First-principles data

Q: What does r²SCAN+SOC give for tetragonal YOCl?
A: The VB spin splitting is 0.00 meV, the valence-band spin-splitting strength αv is 0.00 eV Å, the energy separation of the spin-split conduction bands is 0.00 meV and the SOC-induced spin-splitting parameter α (conduction band) is 0.00 eV Å.

Task: estimate the r²SCAN result for Y5Sc4Mg [P2/m].
Answer: Y 4d projected DOS at the Fermi level (states/eV per Y atom) 0.83 and Sc 3d projected DOS at the Fermi level (states/eV per Sc atom) 0.85

Q: What does r²SCAN give for Ba2Cu6GaAl [R-3m]?
A: The Ba 5p orbital occupancy per atom is 6.0, the barium 5p band centre (filled states only, Fermi level at zero) is -13.82 eV, the Cu 3d orbital occupancy per atom is 9.8, the copper 3d band centre (filled states only, Fermi level at zero) is -3.07 eV, the Ga 4s orbital occupancy per atom is 1.5 and the gallium 4s band centre (filled states only, Fermi level at zero) is -6.48 eV.

Q: What does r²SCAN shifted to the HSE06 gap give for triclinic CrSnSe2 [P1, no. 1]?
A: The 589 nm refractive index along an indicatrix axis inclined at 17° to b is 3.98, the refractive index at 28° from [001] at a wavelength of 589 nm is 4.02 and the principal refractive index at 589 nm (9° from a) is 4.12.

Task: estimate the r²SCAN result for tetragonal PtCuIn [P4/nmm, no. 129].
Answer: density of states at the Fermi energy including spin-orbit interaction 0.39 per eV per atom

Q: What does r²SCAN give for tetragonal Rh3GeB [P4/mbm, no. 127]?
A: The shear modulus G is 77.2 GPa, the Young modulus is 208 GPa, the Poisson ratio (ν) is 0.35, the crystallographic density Dx is 9.99 g/cm3, the bulk modulus B is 226 GPa and the universal anisotropic index is 0.72.

Q: What does r²SCAN+rVV10 give for BaGa2Te4 [I422]?
A: The mean atoms-in-molecules (AIM) charge on Ba is 1.44 e, the mean atoms-in-molecules (AIM) charge on Ga is 0.71 e and the mean atoms-in-molecules (AIM) charge on Te is -0.72 e.

Q: What does r²SCAN give for trigonal CaAgAu2Al2 [P-3m1, no. 164]?
A: The Ag 4d orbital occupancy per atom is 9.8, the silver 4d band centre (filled states only, Fermi level at zero) is -5.42 eV, the Au 5d orbital occupancy per atom is 9.6, the gold 5d band centre (filled states only, Fermi level at zero) is -5.42 eV, the Al 3p orbital occupancy per atom is 2.6 and the aluminum 3p band centre (filled states only, Fermi level at zero) is -3.41 eV.

Q: What does r²SCAN give for Ti2Zn2Al [Cmmm]?
A: The net magnetic moment μ is 0.3 μ_B/atom.

Task: estimate the r²SCAN result for orthorhombic FePt6Zn5 [Immm, no. 71].
Answer: Drude plasma frequency 3.22 eV, r.m.s. Fermi speed 4.75 ×10⁵ m/s, product of resistivity and mean free path 25.4 ×10⁻¹⁶ Ω m², ωp,min 2.15 eV, maximum plasma energy ħω_p 4.16 eV and resistivity–mean free path product along the best axis 16.6 ×10⁻¹⁶ Ω m²

Task: estimate the r²SCAN result for tetragonal Ca2CoAgN [P4/mmm, no. 123].
Answer: shear modulus G 42.4 GPa, Young modulus 107 GPa, Poisson ratio (ν) 0.26, crystallographic density Dx 4.76 g/cm3, bulk modulus B 71.0 GPa and universal anisotropic index 1.3

Q: What does r²SCAN+rVV10 give for trigonal BaMgCdBi2 [P3m1, no. 156]?
A: The E above hull is 0.0 meV per atom, the cohesive energy is 2.76 eV per atom, the crystallographic density Dx is 6.79 g/cm3 and the DFT+SOC formation energy is -0.652 eV per atom.

Q: What does r²SCAN give for monoclinic Ni8Al2Sn [C2/m, no. 12]?
A: The imaginary dielectric function ε2 (interband only) at 0.5 eV is 80, the imaginary dielectric function ε2 (interband only) at 0.75 eV is 52, the imaginary dielectric function ε2 (interband only) at 1 eV is 40, the imaginary dielectric function ε2 (interband only) at 1.25 eV is 32, the imaginary dielectric function ε2 (interband only) at 1.5 eV is 24 and the imaginary dielectric function ε2 (interband only) at 2 eV is 16.

Task: estimate the r²SCAN result for Lu2CdS4 [Fd-3m].
Answer: electric field gradient (EFG) Vzz at lutetium nuclei -0.84 ×10²¹ V/m², lutetium electric field gradient (EFG) asymmetry parameter 0.00, absolute value of the nuclear quadrupole coupling constant of lutetium 71.0 MHz, highest NQR transition frequency for Lu 15.2 MHz, electric field gradient (EFG) Vzz at cadmium nuclei 0.00 ×10²¹ V/m² and electric field gradient (EFG) Vzz at sulfur nuclei 5.36 ×10²¹ V/m²

Q: What does HSE give for hexagonal Sr2Ca3As3 [P63/mcm, no. 193]?
A: The calculated band gap is 0.0 eV.

Task: estimate the r²SCAN result for tetragonal Ba4Mg3Ag [P4/mmm, no. 123].
Answer: mean atoms-in-molecules (AIM) charge on Ba 0.96 e, mean atoms-in-molecules (AIM) charge on Mg -0.87 e and mean atoms-in-molecules (AIM) charge on Ag -1.24 e

Task: estimate the r²SCAN+U result for cubic Rb2CdMnF6 [Fm-3m, no. 225].
Answer: atomic volume 16 Å3/atom

Q: What does r²SCAN give for tetragonal CuAg4Zn5 [P4/mmm, no. 123]?
A: The imaginary dielectric function ε2 (interband only) at 3 eV is 9.9 and the imaginary dielectric function ε2 (interband only) at 5 eV is 3.5.

Task: estimate the r²SCAN+rVV10 result for rhombohedral La7ZnCl12 [R-3, no. 148].
Answer: mean La Bader volume 23.7 Å3, mean Zn Bader volume 32.3 Å3 and mean Cl Bader volume 32.7 Å3

Task: estimate the r²SCAN result for rhombohedral Ag4InF8 [R-3m, no. 166].
Answer: net magnetic moment μ 0.1 μ_B/atom

Q: What does r²SCAN give for tetragonal ThTa4O12 [I4/mmm, no. 139]?
A: The ab-plane effective electron mass is 0.48 m_e and the conduction-band effective mass along c is 0.63 m_e.

Q: What does r²SCAN give for tetragonal LaCu2GeSi [I4mm, no. 107]?
A: The Drude plasma frequency is 4.99 eV, the r.m.s. Fermi speed is 7.62 ×10⁵ m/s, the product of resistivity and mean free path is 15.4 ×10⁻¹⁶ Ω m², the ωp,min is 4.93 eV, the maximum plasma energy ħω_p is 5.10 eV and the resistivity–mean free path product along the best axis is 13.5 ×10⁻¹⁶ Ω m².

Task: estimate the r²SCAN+rVV10 shifted to the HSE06 gap result for triclinic C2H15MgNO11S [P-1, no. 2].
Answer: 589 nm refractive index along an indicatrix axis inclined at 34° to b 1.50, refractive index at 46° from [001] at a wavelength of 589 nm 1.53 and principal refractive index at 589 nm (29° from a) 1.57

Task: estimate the r²SCAN result for orthorhombic BaCa3Rh [Imm2, no. 44].
Answer: C_abs/V of a small sphere in water (400–700 nm) 36 μm²/μm³ and C_abs/V of a small sphere in water (700–1350 nm) 8.7 μm²/μm³

Q: What does r²SCAN give for PbAlO(BO3) [Pnma]?
A: The B 2p orbital occupancy per atom is 1.1, the band center ε_2p − E_VBM of occupied B states is -5.08 eV, the O 2p orbital occupancy per atom is 5.0 and the band center ε_2p − E_VBM of occupied O states is -3.31 eV.

Task: estimate the r²SCAN+SOC result for tetragonal Ag2InAlSe4 [I-4, no. 82].
Answer: valence-band split-off energy 0.20 eV, VB spin splitting 27 meV, valence-band spin-splitting strength αv 0.30 eV Å and energy separation of the spin-split conduction bands 0.00 meV

Q: What does r²SCAN give for tetragonal K2BaRhO4 [I-4m2, no. 119]?
A: The mh (∥ ab) is 4.7 m_e and the mh* along c is 5.8 m_e.

Task: estimate the r²SCAN+rVV10 shifted to the HSE06 gap result for tetragonal CdSb2 [P43212, no. 96].
Answer: long-wavelength refractive index 3.43, high-frequency relative permittivity 11.7, 589 nm refractive index 4.47, long-wavelength birefringence 0.071, double refraction for 589 nm light 0.070 and absorption threshold for vertical transitions at α = 1 μm⁻¹ 1.35 eV

Task: estimate the r²SCAN+rVV10 result for orthorhombic Sr3GeBr2 [Immm, no. 71].
Answer: bulk/shear modulus ratio 1.64, compressional wave velocity 3.50 km s⁻¹, speed of sound (transverse waves) 2.03 km s⁻¹, vm 2.25 km s⁻¹, Debye temperature θD 209 K and minimum lattice contribution to the thermal conductivity 0.41 W/(m K)

Q: What does r²SCAN give for hexagonal RhNb3Te6 [P6322, no. 182]?
A: The electric field gradient (EFG) Vzz at rhodium nuclei is -2.38 ×10²¹ V/m², the rhodium electric field gradient (EFG) asymmetry parameter is 0.00, the electric field gradient (EFG) Vzz at tellurium nuclei is 18.4 ×10²¹ V/m² and the tellurium electric field gradient (EFG) asymmetry parameter is 0.33.

Q: What does r²SCAN give for Mg14ZnSi [P-6m2]?
A: The Drude plasma frequency is 4.96 eV, the r.m.s. Fermi speed is 7.34 ×10⁵ m/s, the product of resistivity and mean free path is 15.4 ×10⁻¹⁶ Ω m², the ωp,min is 4.82 eV, the maximum plasma energy ħω_p is 5.23 eV and the resistivity–mean free path product along the best axis is 13.9 ×10⁻¹⁶ Ω m².

When Mg3Au (P-3c1) is measured, the volume is 19.96 Å³/atom (diffraction).
Q: What does r²SCAN give for hexagonal Mg3Au [P63cm, no. 185]?
A: The atomic volume is 20 Å3/atom.